We ran r2SCAN on MnNiAl [I4mm] and found that its net spin moment is 0.0 μ_B/atom.
When MnNiZn [P4/mmm, tetragonal] is calculated with r2SCAN, the V/N is 13 Å3/atom.
We ran r2SCAN on CsCl-type MnRh (remark: the magnetic order is undecided) and found that its net spin moment is 0.0 μ_B/atom.
When Ba2(BO3)I [P-421m] is calculated with PBE, the heat of formation is -2.5 eV atom⁻¹.
When Li2BaCl4 [I422, tetragonal] (partner: Li(001)) is calculated with PET-OMAD, on a structure that it relaxed and DFT didn't, the work of adhesion to Li(001) from a machine-learning potential (structure relaxed with the potential, not with DFT) is 0.25 J m⁻², the wetting ratio with the lithium (001) surface predicted by a machine-learning force field on a geometry optimised by that force field and not by DFT is 0.30 and the specific interfacial energy with the (001) face of lithium from an ML force field (geometry optimised by the force field rather than DFT) is 0.32 J m⁻².
We ran r2SCAN on TaRe [Pm-3m, cubic] and found that its modulus of elasticity in shear is 160 GPa and its modulus of elasticity is 407 GPa.
We ran r2SCAN on Mn5FeZn2C2 [P4/mmm, tetragonal] and found that its net spin moment is 1.5 μ_B/atom.
We ran r2SCAN on HfOsP [P-62m] (wavelength: 633, thickness: 10) and found that its smallest eigenvalue of the plasma frequency tensor is 2.28 eV, its reflectance (633 nm) is 47 %, its quasi-static Q_LSPR (−ε1/ε2) at 633 nm is 0.00, its L* is 75, its a* is -1 and its color coordinate b* is -2.
We ran r2SCAN on BaZn(CO3)2 [R-3c] and found that its heat of formation is -2.0 eV atom⁻¹.
When B2 ZrOs is calculated with r2SCAN, the calculated energy gap is 0.0 eV. In experiments on ZrOs (Pm-3m), the band gap is 0 eV (a metal, no gap).
We ran r2SCAN on AlV2O4 [Fd-3m, cubic] and found that its maximum local magnetic moment is 1.77 Bohr magnetons, its μ_0M_s is 0.00 T and its absolute spin polarisation at the Fermi level is 0.0 %.
We ran r2SCAN on Y2Mn2GeSi [P4mm] and found that its maximum local magnetic moment is 3.68 Bohr magnetons, its μ_0M_s is 0.00 T, its absolute spin polarisation at the Fermi level is 0.0 % and its magnetic energy difference ΔE = E_other − EFM (lowest-energy other order) is -139 meV per magnetic atom.
When rock-salt lithium fluoride is calculated with PBEsol, the work of adhesion to Li(001) (PBEsol) is 0.07 J m⁻².
When BaMgSiO4 (barium magnesium orthosilicate) [I-4, tetragonal] is calculated with r2SCAN, the net spin moment is 0.0 μ_B/atom.
When ordered MnAs0.5P0.5 [Pmma, orthorhombic] is calculated with r2SCAN, the heat of formation is -0.5 eV atom⁻¹.
When Ca4Mn4Si3C [P4mm] is calculated with r2SCAN, the V/N is 19 Å3/atom.
When 3R-cuprous chromite is calculated with PBE+U, the V/N is 11 Å3/atom. As measured, it has a volume of 10.91 Å³/atom (diffraction).
When LiCa4Sb3O [I4/mcm, tetragonal] is calculated with r²SCAN+rVV10, the calculated energy gap is 0.3 eV.
When Ac2Co15Br2 [P-3] is calculated with r2SCAN (remark: the magnetic order is undecided), the net spin moment is 1.4 μ_B/atom.
We ran r2SCAN on B20 manganese monogermanide and found that its V/N is 14 Å3/atom.
We ran r2SCAN on SrHfO3 [Pnma] and found that its V/N is 14 Å3/atom.
We ran r2SCAN on Lu3Zn2P3O2 [P3m1] and found that its net spin moment is 0.0 μ_B/atom.
We ran r2SCAN on MnCo5BeSi [P4/mmm, tetragonal] and found that its V/N is 10 Å3/atom.
When Ruddlesden-Popper La2CoO4 [I4/mmm, tetragonal] is calculated with r2SCAN, the V/N is 14 Å3/atom. Experimentally, La2CoO4 (Cmce) has a volume of 13.50 Å³/atom (diffraction).